{"formula": "MgZnCdHgSe₄", "sg": "I-4", "xc": "LAK", "average electron effective mass [m0]": 0.14}
{"formula": "hafnium vanadium titanium sulfide HfVTi₂S₈", "sg": "P3m1", "case": "lattice parameters set to HfZrTi₂S₈ values", "xc": "r2SCAN+rVV10", "softest optical mode frequency at q = 0 (negative if unstable) [cm-1]": -293.9}
{"formula": "BaAgAu2Ga", "sg": "I-4m2", "xc": "PET-OMat-S (machine-learned potential)", "shear modulus (VRH average) [GPa]": 11.31, "Young's modulus E in the Hill approximation [GPa]": 31.82, "elastic stiffness c11 [GPa]": 69.83, "elastic stiffness c12 [GPa]": 43.93, "elastic stiffness c13 [GPa]": 54.02, "elastic stiffness c33 [GPa]": 73.34}
{"formula": "Hf3ScTi4P4", "sg": "I4mm", "xc": "r2SCAN+SOC", "mean atomic volume [Å3/atom]": 16}
{"formula": "lead zinc iodide Pb₂ZnI₆", "sg": "P-31m", "case": "lattice parameters set to Pb₂CdI₆ values", "xc": "HSE06+D3", "remark": "without LO-TO splitting", "ω_max(Γ) [cm-1]": 121}
{"formula": "VPt₂ intermetallic", "sg": "I4/mmm", "experimental value": "VPt2 (Immm): volume 14.39 Å³/atom (diffraction)", "xc": "HSE06", "mean atomic volume [Å3/atom]": 15}
{"formula": "BiSeO", "sg": "I4/mmm", "xc": "r²SCAN", "mean atomic volume [Å3/atom]": 21}
{"formula": "beta-TaNO", "case": "ε_biax = -2% in the (001) plane", "experimental value": "unstrained TaNO (P21/c): volume 10.76 Å³/atom (diffraction)", "xc": "PET-MAD-S 1.6 (machine-learned potential)", "mean atomic volume [Å3/atom]": 10}